Within SCAN, the Se_{Te}× defect (next to 3 Mo) in WMoSe₂Te₂ (No. 156) (24-atom cell, from the pure elements) (remark: doubtful: it includes the strain energy of another functional's geometry) is found to have a formation energy of -0.67 eV. lithium niobium oxide (LiNbO₃) (No. 15) was studied in MACE-MPA-0+D3(BJ) (machine-learned potential), where its volume equals 12.1 Å³/atom. Measurements on LiNbO3 (R3c) find a volume of 10.55 Å³/atom (diffraction). Within GGA-PBE, a (11-20)-oriented surface of palladium telluride (PdTe₂) (No. 164) (8.1 Å film) is found to have a work function of 4.16 eV. AlGaO3 (R32) was studied in MACE-MPA-0 (machine-learned potential), where its volume equals 9.3 Å³/atom. The Zn_{In} defect in indium lithium oxide (InLiO) (No. 123) (under -1.5% of biaxial strain in the (001) plane (on the ordered crystal's own axes), 1 in 8) was studied in GGA-PBEsol, where its density of states within about 0.4 eV of the Fermi level equals 0.172 states/eV per atom. Within optB88-vdW, Ge₅C₃ (No. 8) is found to have a density of states within about 0.4 eV of the Fermi level of 0.130 states/eV per atom. Ga₃Al₉O₁₆N₂ (No. 1) (middle pair) was studied in GGA-PBEsol, where its lattice constant a equals 6.444 Å, its lattice constant b equals 7.431 Å, its lattice constant c equals 7.473 Å and its shortest distance between the two N atoms equals 3.694 Å. Within GGA-PBE, a (110)-oriented surface of zircon (ZrSiO₄) (4.7 Å film) is found to have an ionization potential of 7.77 eV. Within vdW-DF-C09, Hg substituting for Ga in Ga2S2Te (I41md) (1 in 12) (remark: doubtful) is found to have a net spin moment of the cell of 0.000 μB and a largest spin moment on one atom of 0.000 μB. titanium sulfide (TiS) (No. 194) was studied in r2SCAN+SOC, where its density of states within about 0.4 eV of the Fermi level equals 0.611 states/eV per atom. Within GGA-PBE, a (010)-oriented surface of hafnium tin oxide (HfSnO₄) (No. 65) (13.8 Å film) is found to have an ionization potential of 7.31 eV. Within r²SCAN, indium niobium oxide (InNbO₄) (No. 13) is found to have a computed smallest direct gap of 3.869 eV. rubidium aluminum gallium oxide (Rb₄Al₃GaO₈) (No. 115) was studied in SevenNet-0+D3(BJ) (machine-learned potential), where its volume equals 16.9 Å³/atom. tantalum niobium carbide (Ta₃NbC₄) (No. 47) was studied in GGA-PBEsol, where its lattice constant a equals 3.143 Å, its lattice constant b equals 4.446 Å and its lattice constant c equals 6.286 Å. α-Ta₂C(10-10) (No. 164) (5.4 Å film) was studied in GGA-PBEsol, where its surface energy equals 3.84 J/m2. Si₂SnGe (No. 115) was studied in GFN1-xTB (tight binding), where its volume equals 24.9 Å³/atom. A 2D form of thallium oxide (Tl₂O) (No. 166) (2 layers) was studied in SevenNet-l3i5+D3(BJ) (machine-learned potential), where its cleavage energy equals 0.41 J/m2. A (11-20)-oriented surface of cadmium mercury zinc sulfide (CdHgZnS₃) (No. 156) (8.0 Å film) was studied in HSE06@PBE, where its computed band gap equals 2.43 eV. A (101)-oriented surface of vanadium antimonide (VSb₂) (No. 140) (6.3 Å film) was studied in LDA (remark: doubtful: it includes the strain energy of another functional's geometry), where its surface energy equals 0.96 J/m2. Within GGA-PBE, strontium zirconium titanium oxide (Sr₂ZrTiO₆) (No. 87) is found to have a lattice constant a of 5.682 Å and a lattice constant c of 8.156 Å. Within LDA, Cl substituting for O (next to 3 Mg and 1 Zn) in MgZnO2 (P3m1) (1 in 16) is found to have a computed widest gap near the Fermi level of 1.142 eV and a computed gap between filled and empty levels of 0.000 eV. Measurements on MgZnO2 (alloy, P63mc) find a band gap of 4.5 eV (film). A sheet of WMoTe4 (Pmn21) (1 layer) was studied in r2SCAN+D3(BJ), where its density of states within about 0.2 eV of the Fermi level equals 0.133 states/eV per atom. A 2D form of Mg₄IBr₇ was studied in GGA-PBEsol, where its ionization potential equals 6.86 eV. Within r²SCAN, In₂GaAsSb₂(010) (No. 44) (6.7 Å film) is found to have an ionization potential of 4.77 eV. L12 CoPd₃ was studied in GGA-PBE, where its volume equals 14.5 Å³/atom. Within MACE-MPA-0 (machine-learned potential), the Ba_{Rb} defect in RbNaH₂O₂ (No. 6) (1 in 6) is found to have a substitution energy of -2.32 eV. Within GGA-PBEsol, the Va_{Te}× defect (next to 3 Hg and 1 Zn) in mercury zinc telluride (HgZnTe₂) (No. 160) (under +2.4% of biaxial strain in the (0001) plane ({111} on the underlying cubic axes), 28-atom cell) is found to have a computed widest gap near the Fermi level of 0.582 eV and a computed gap between filled and empty levels of 0.582 eV. GeSb₂Te₄ (No. 160) was studied in vdW-DF2 (remark: doubtful: it includes the strain energy of another functional's geometry), where its formation energy equals 0.01 eV/atom. When GeSb2Te4 (phase not stated) is measured, the formation enthalpy is -92 kJ/mol, or -0.136 eV/atom. A sheet of PbBr2 (Cmce) (1 layer) was studied in r2SCAN+rVV10, where its cleavage energy equals 0.15 J/m2. Within r²SCAN, a (001)-oriented surface of tantalum vanadium oxide (TaVO₅) (No. 11) (12.4 Å film) is found to have a mean distance to the nearest neighbour of 1.806 Å, a distance between the film's outermost nuclei of 10.66 Å and a shortest distance between two atoms of 1.599 Å. Within BLYP, the Mo_{W}× defect (next to 3 Mo, 1 Ta and 4 W) in TaW₆Mo intermetallic (No. 166) (32-atom cell) is found to have a density of states within about 0.4 eV of the Fermi level of 0.433 states/eV per atom. Within r²SCAN, a (10-10)-oriented surface of gallium selenide (GaSe) (No. 194) (13.3 Å film) is found to have a work function of 4.93 eV. Experiment gives GaSe (P-6m2) a work function of 5.2 eV (ultraviolet photoemission in ultrahigh vacuum).